Task: estimate the SevenNet-l3i5 (machine-learned potential) result for HfCrN$_{2}$ (space group P$\bar{6}$m2) (remark: without LO-TO splitting).
Answer: highest phonon wavenumber at q = 0 (without LO–TO splitting) 657 1/cm

Q: What does PBEsol give for Cu$_{2}$GaInO$_{4}$ (space group P$\bar{3}$m1) (remark: without LO-TO splitting)?
A: The highest phonon wavenumber at q = 0 (without LO–TO splitting) is 724 1/cm.

Q: What does PBEsol give for MgCd$_{2}$SeTe$_{2}$ (space group Cm) (+1.5% uniaxial strain along [010]) (remark: without LO-TO splitting)?
A: The highest phonon wavenumber at q = 0 (without LO–TO splitting) is 277 1/cm.

Q: What does SevenNet-l3i5 (machine-learned potential) give for BaSrPb$_{2}$O$_{6}$ (space group P4/mmm) (remark: without LO-TO splitting)?
A: The highest phonon wavenumber at q = 0 (without LO–TO splitting) is 577 1/cm.

Task: estimate the PET-MAD-S 1.6+D3(BJ) (machine-learned potential) result for YGa$_{2}$N$_{3}$ (space group P$\bar{3}$m1) (on the lattice of YSc2N3) (remark: without LO-TO splitting).
Answer: highest phonon wavenumber at q = 0 (without LO–TO splitting) 592 1/cm

Q: What does PET-OMat-S (machine-learned potential) give for Cd$_{2}$Ge (space group Fm$\bar{3}$m) (remark: without LO-TO splitting)?
A: The highest phonon wavenumber at q = 0 (without LO–TO splitting) is 95 1/cm.

Task: estimate the LDA result for Pb2YNbO6 (space group Fm-3m) (remark: without LO-TO splitting).
Answer: highest phonon wavenumber at q = 0 (without LO–TO splitting) 862 1/cm

Task: estimate the SevenNet-0 (machine-learned potential) result for CrHfC$_{2}$ (space group R$\bar{3}$m) (remark: without LO-TO splitting).
Answer: highest phonon wavenumber at q = 0 (without LO–TO splitting) 704 1/cm

Task: estimate the AM05 result for B2 CoGa (-1.2% uniaxial strain along [110]) (remark: without LO-TO splitting).
Answer: highest phonon wavenumber at q = 0 (without LO–TO splitting) 249 1/cm

In experiments on unstrained TiO2 (anatase, I41/amd), the highest zone-centre phonon is 639 cm⁻¹ (powder, Raman).
Q: What does Buckingham (force field) give for anatase TiO$_{2}$ (-1% biaxial strain in the (100) plane) (remark: without LO-TO splitting)?
A: The highest phonon wavenumber at q = 0 (without LO–TO splitting) is 873 1/cm.

Q: What does PBE give for Ag$_{2}$ClBr (space group R$\bar{3}$m) (-1.5% biaxial strain in the (0001) plane) (remark: without LO-TO splitting)?
A: The highest phonon wavenumber at q = 0 (without LO–TO splitting) is 152 1/cm.

Q: What does PBEsol give for HfZrO$_{4}$ (space group P$\bar{4}$m2) (-1.5% biaxial strain in the (100) plane) (remark: without LO-TO splitting)?
A: The highest phonon wavenumber at q = 0 (without LO–TO splitting) is 667 1/cm.

Experimentally, HfO2 (monoclinic, P21/c) has a highest zone-centre phonon of 774 cm⁻¹ (highest Raman-active mode, Raman spectroscopy).
Task: estimate the PBE result for rutile HfO$_{2}$ (remark: without LO-TO splitting).
Answer: highest phonon wavenumber at q = 0 (without LO–TO splitting) 771 1/cm

Task: estimate the PET-OMat-S (machine-learned potential) result for LiAgSnNi$_{3}$O$_{8}$ (space group R3m) (remark: without LO-TO splitting).
Answer: highest phonon wavenumber at q = 0 (without LO–TO splitting) 596 1/cm

Task: estimate the r²SCAN result for a sheet of GeCl2 (remark: without LO-TO splitting).
Answer: highest phonon wavenumber at q = 0 (without LO–TO splitting) 267 1/cm

Q: What does optB88-vdW give for an isolated sheet of AlS (on the lattice of GaS) (remark: without LO-TO splitting)?
A: The highest phonon wavenumber at q = 0 (without LO–TO splitting) is 487 1/cm.

Q: What does PET-MAD-S 1.6 (machine-learned potential) give for Pt6InAs (space group P4/mmm) (remark: without LO-TO splitting)?
A: The highest phonon wavenumber at q = 0 (without LO–TO splitting) is 174 1/cm.

Task: estimate the PET-OMAD-S (machine-learned potential) result for α-AlH$_{3}$ (-2% uniaxial strain along [0001]) (remark: without LO-TO splitting).
Answer: highest phonon wavenumber at q = 0 (without LO–TO splitting) 1966 1/cm

Q: What does MACE-MPA-0 (machine-learned potential) give for NaAuO$_{2}$ (space group P$\bar{3}$m1) (remark: without LO-TO splitting)?
A: The highest phonon wavenumber at q = 0 (without LO–TO splitting) is 345 1/cm.

Task: estimate the PBEsol result for CdZnTe$_{2}$ (space group P$\bar{4}$m2) (remark: without LO-TO splitting).
Answer: highest phonon wavenumber at q = 0 (without LO–TO splitting) 173 1/cm

Task: estimate the PBEsol result for HfSiC$_{2}$ (space group P6$_{3}$mc) (remark: without LO-TO splitting).
Answer: highest phonon wavenumber at q = 0 (without LO–TO splitting) 814 1/cm

Measurements on AlN (F-43m) find a highest zone-centre phonon of 646 cm⁻¹ (film, infrared spectroscopic ellipsometry).
Q: What does PBEsol give for B1 AlN (-3% biaxial strain in the (001) plane, other dimensions held) (remark: without LO-TO splitting)?
A: The highest phonon wavenumber at q = 0 (without LO–TO splitting) is 599 1/cm.

Q: What does MACE-MPA-0 (machine-learned potential) give for ZrGeSi2O8 (space group Cmm2) (remark: without LO-TO splitting)?
A: The highest phonon wavenumber at q = 0 (without LO–TO splitting) is 870 1/cm.

Q: What does LDA give for Cd3SeTe2 (space group P3m1) (at 3 GPa) (remark: without LO-TO splitting)?
A: The highest phonon wavenumber at q = 0 (without LO–TO splitting) is 202 1/cm.

When unstrained BaTiO3 (P4mm) is measured, the highest zone-centre phonon is 519 cm⁻¹ (polycrystal, Raman).
Q: What does PBEsol give for tetragonal perovskite BaTiO$_{3}$ (-1.5% biaxial strain in the (100) plane) (remark: without LO-TO splitting)?
A: The highest phonon wavenumber at q = 0 (without LO–TO splitting) is 510 1/cm.

Q: What does PBE give for Ca$_{2}$AuAs (space group Fm$\bar{3}$m) (+1.5% biaxial strain in the (110) plane) (remark: without LO-TO splitting)?
A: The highest phonon wavenumber at q = 0 (without LO–TO splitting) is 190 1/cm.

Experimentally, SiC (3-layer polytype, F-43m) has a highest zone-centre phonon of 795 cm⁻¹ (Raman).
Q: What does PBE give for rock-salt SiC (remark: without LO-TO splitting)?
A: The highest phonon wavenumber at q = 0 (without LO–TO splitting) is 388 1/cm.

Experiment gives unstrained AlSb (F-43m) a highest zone-centre phonon of 319 cm⁻¹ (infrared reststrahlen reflectivity).
Task: estimate the PBEsol result for wurtzite AlSb (space group P63mc) (-0.75% biaxial strain in the (0001) plane) (remark: without LO-TO splitting).
Answer: highest phonon wavenumber at q = 0 (without LO–TO splitting) 322 1/cm

Q: What does optB88-vdW give for WS$_{3}$ (space group Pm$\bar{3}$m) (remark: without LO-TO splitting)?
A: The highest phonon wavenumber at q = 0 (without LO–TO splitting) is 354 1/cm.

In experiments on GaAs (P63mc), the highest zone-centre phonon is 267 cm⁻¹ (nanostructure, Raman scattering at room temperature).
Task: estimate the PBE result for wurtzite GaAs (space group P6$_{3}$mc) (remark: without LO-TO splitting).
Answer: highest phonon wavenumber at q = 0 (without LO–TO splitting) 258 1/cm

Task: estimate the SevenNet-0 (machine-learned potential) result for NaHMn2O5 (space group Cm) (remark: not the ground state; without LO-TO splitting).
Answer: highest phonon wavenumber at q = 0 (without LO–TO splitting) 3572 1/cm

Task: estimate the PBEsol result for SrZnO2 (space group P4/mmm) (remark: without LO-TO splitting).
Answer: highest phonon wavenumber at q = 0 (without LO–TO splitting) 492 1/cm